Computed values

Formula  Symmetry  System  Method  Remark  Result  expt.
tetragonal ordered Hf<sub>0.5</sub>Ti<sub>0.5</sub>GeO<sub>4</sub>  No. 82  (001) in-plane biaxial strain of +0.8%  r2SCAN meta-GGA  -  onset of strong absorption (10 per μm) 3.098 eV; reflectance at 589 nm 16.68 %; refractive index at 589 nm 2.381; extinction coefficient at 589 nm 0.000; refractive index at 193 nm 2.184; extinction coefficient at 193 nm 1.177  -
Hf2MoCo6Al3  P4/mmm  -  GGA-PBEsol  -  volume 13.0 Å³ per atom  -
hexagonal ordered Zr<sub>0.75</sub>Ti<sub>0.25</sub>Sb<sub>0.5</sub>As<sub>0.5</sub>  No. 187  P3m1 chemical order, 15% hetero-pairs  MS0  doubtful: a label or description may not fit the structure that was computed  computed band gap 0.00 eV  -
orthorhombic Na<sub>2</sub>SnBr<sub>4</sub>  No. 65  -  GGA-PBEsol  -  elastic Debye temperature 150.7 K  -
rhombohedral TiMo<sub>3</sub>  No. 166  (11-20) in-plane biaxial strain of -3%  SevenNet-0 (machine-learned potential)  -  energy relative to the unstrained cell 11.63 meV/atom; mean in-plane stress, positive in tension -3.807 GPa  -
monoclinic Ga<sub>2</sub>STe<sub>2</sub>  No. 12  strained +1.2% in shear between [001] and [010]  MACE-MPA-0+D3(BJ) (machine-learned potential)  -  energy relative to the unstrained cell 0.120 meV/atom; shear stress 0.107 GPa  -
tetragonal WAs  No. 109  constrained to the WP lattice  HISS+SOC  -  computed band gap 0.00 eV  -
Nb3AlN2  P63/mmc  -1% biaxial strain in the (0001) plane  r²SCAN+SOC  -  volume 13.0 Å³ per atom  -
InAl2AsSb2  Cm  -  PET-OMat-S (machine-learned potential)  -  shear modulus (Hill average) 26.28 GPa; Young's modulus (Hill average) 66.84 GPa; Poisson's ratio (Hill average) 0.272; Vickers hardness (empirical estimate) 3.968 GPa; longitudinal speed of sound in a polycrystal 4.296 km/s; transverse speed of sound in a polycrystal 2.405 km/s  -
Hg2 S1 Se2 Sn2 Te1  Cm  -  rev-vdW-DF2  -  density 7.425 g/cm³; mean distance to the nearest neighbour 2.794 Å; lattice constant a 14.82 Å; lattice constant b 4.097 Å; lattice constant c 8.209 Å; β of the conventional cell 120.9 °  -
rhombohedral ordered Sn<sub>0.2</sub>Ge<sub>0.8</sub>Se<sub>0.8</sub>Te<sub>0.2</sub>  No. 160  -  DFT-LDA  doubtful: it includes the strain energy of another functional's geometry  formation energy -0.26 eV per atom  -
C15 TaV2  Fd-3m  -  MACE-MPA-0 (machine-learned potential)  -  volume 15.1 Å³ per atom  volume = 15.29 Å³/atom (diffraction)
YBiO3  P-3m1  -  HSE06 hybrid DFT  -  computed smallest direct gap 3.405 eV  YBiO3 (defective fluorite-type cubic, Fm-3m): smallest direct gap = 3.6 eV (film, spectroscopic ellipsometry and optical transmission)
Mn2FeCo  Amm2  -1% biaxial strain in the (001) plane  r2SCAN meta-GGA  -  volume 10.1 Å³ per atom  -
monoclinic Ti<sub>2</sub>RhAl<sub>5</sub>  No. 12  -  r2SCAN meta-GGA  -  mean distance from the Rh site to its 12 nearest neighbours 2.791 Å  -
monoclinic KAuPSe<sub>3</sub>  No. 12  under uniaxial strain of +2.4% in the [100] direction  HSE06 hybrid DFT  -  volume 29.1 Å³ per atom  -
monoclinic TaWS<sub>5</sub>  No. 15  external pressure of 1.5 GPa  r2SCAN meta-GGA  -  density of states within about 0.4 eV of the Fermi level 0.491 states/eV per atom  -
Mn2Co3In  Cmmm  -  PET-OMat-S (machine-learned potential)  without LO-TO splitting  highest zone-center phonon frequency 300 cm⁻¹  -
triclinic C<sub>42</sub>H<sub>24</sub>N<sub>16</sub>Te<sub>2</sub>  No. 2  -  HSE06+D3(BJ)  doubtful: the cell isn't fully relaxed  volume 12.0 Å³ per atom  -
Ag2FeCuP2O8  P-4  lattice parameters set to Ag2FeCuAs2O8 values  PBEsol+DMFT  -  largest lasting moment of a d shell in the paramagnet 3.828 μB; largest instantaneous moment of a d shell 3.855 μB  -
rhombohedral LaAlO3  R-3c  -  MACE-MPA-0+D3(BJ) (machine-learned potential)  -  volume 10.9 Å³ per atom  volume = 11.05 Å³/atom (diffraction)
monoclinic SiSSe  No. 14  uniaxially strained by +2% along [001], zero transverse strain  LC-ωPBE  -  onset of strong absorption (10 per μm) 9.152 eV; reflectance at 589 nm 8.993 %; refractive index at 589 nm 1.857; extinction coefficient at 589 nm 0.000; refractive index at 193 nm 2.054; extinction coefficient at 193 nm 0.000  -
Ca2FeO3Cl  P4/nmm  -  DFT-LDA  -  net magnetic moment 0.62 μB per atom  -
Ga2AlB2As5  Cm  -  r2SCAN meta-GGA  -  computed band gap 0.79 eV  -
monoclinic ordered MgTe<sub>0.5</sub>S<sub>2.5</sub>  No. 15  -  r2SCAN meta-GGA  -  density of states within about 0.4 eV of the Fermi level 0.150 states/eV per atom  -
orthorhombic Ag<sub>5</sub>Al<sub>6</sub>  No. 71  external pressure of 3 GPa  PET-OMat-S (machine-learned potential)  doubtful: it relaxed to a cell whose proportions differ from the given one's by over 8%  volume 17.0 Å³ per atom  -
RePtS3Se  P3m1  on the lattice of TaPtS3Se  r²SCAN+rVV10  -  density of states within about 0.2 eV of the Fermi level 0.424 states/eV per atom; spin polarisation near the Fermi level 83.29 %; elastic constant C11 62.87 GPa; elastic constant C12 91.83 GPa; elastic constant C13 11.16 GPa; elastic constant C33 15.30 GPa  -
rhombohedral Ba<sub>2</sub>NiAl  No. 160  constrained to the Ba<sub>2</sub>PtAl lattice  HSE06 hybrid DFT  -  computed band gap 0.00 eV  -
monoclinic C<sub>20</sub>H<sub>12</sub>F<sub>2</sub>N<sub>4</sub>O<sub>4</sub>  No. 15  (100) in-plane biaxial strain of +0.5%  rVV10  -  longest distance from N to its first shell of neighbours 1.354 Å; strain normal to the (100) plane -0.363 %  -
tetragonal Fe<sub>6</sub>ZnGe  No. 123  -  GGA-PBEsol  -  volume 11.6 Å³ per atom  -
rhombohedral MgPbSSe  No. 160  uniaxially strained by +2.4% along [0001], zero transverse strain  GGA-PBEsol  doubtful  mean electronic relative permittivity 10.04; long-wavelength refractive index (mean over directions) 3.169  -
Ta2Mo5  R-3m  +2% biaxial strain in the (10-10) plane  r2SCAN meta-GGA  -  density of states within about 0.2 eV of the Fermi level 0.440 states/eV per atom; energy relative to the unstrained cell 15.20 meV/atom; mean in-plane stress, positive in tension 7.630 GPa  -